Simulation summary

1. SbGaSe2Te (Cm): optB88-vdW formation energy from the elements -0.29 eV per atom
2. LuGa3O6 (Cm): PW91 (remark: doubtful: it includes the strain energy of another functional's geometry) formation energy from the elements -2.21 eV per atom
3. TaW3 (Pm-3n): revPBE formation energy from the elements 0.11 eV per atom
4. ZrMoN2 (P-3m1): LDA formation energy from the elements -1.31 eV per atom
5. Ni3Fe (Fm-3m): PET-OMat-S (machine-learned potential) formation energy from the elements 0.04 eV per atom
6. potassium hexafluoronickelate (Fm-3m): r²SCAN (remark: doubtful: it includes the strain energy of another functional's geometry) formation energy from the elements -2.46 eV per atom; vs measured: formation enthalpy = -1963 kJ/mol (at 298 K, by solution calorimetry)
7. ZrSiC2 (P3m1): revTPSS (remark: doubtful: it includes the strain energy of another functional's geometry) formation energy from the elements -0.13 eV per atom
8. TiWO5 (Amm2): revPBE (remark: doubtful: it includes the strain energy of another functional's geometry) formation energy from the elements -2.29 eV per atom
9. MoAg (Pmma): rSCAN (remark: doubtful: it includes the strain energy of another functional's geometry) formation energy from the elements 0.53 eV per atom
10. In4O4SeS (P-6m2): LDA formation energy from the elements -1.38 eV per atom
11. NiPt3Si4 (Pm): GGA-PBE formation energy from the elements -0.63 eV per atom
12. ordered Si0.5Sn0.5 (P3m1): LDA formation energy from the elements 0.17 eV per atom
13. TaVSe2 (R-3m): GGA-PBEsol (remark: doubtful) formation energy from the elements -0.21 eV per atom
14. ScAl2N3 (P3m1): PW91 (remark: doubtful: it includes the strain energy of another functional's geometry) formation energy from the elements -1.45 eV per atom
15. NiSi2 (P-3m1): GGA-PBEsol formation energy from the elements -0.23 eV per atom; vs measured: NiSi2 (Fm-3m): formation enthalpy = -92.9 kJ/mol, or -0.321 eV/atom (298 K)
16. TaHf3Si3Ge (Pm): vdW-DF-cx (remark: doubtful: the cells may differ in a second way, such as a distortion that only some of them made, so their differences needn't come from the stated change) formation energy from the elements -0.69 eV per atom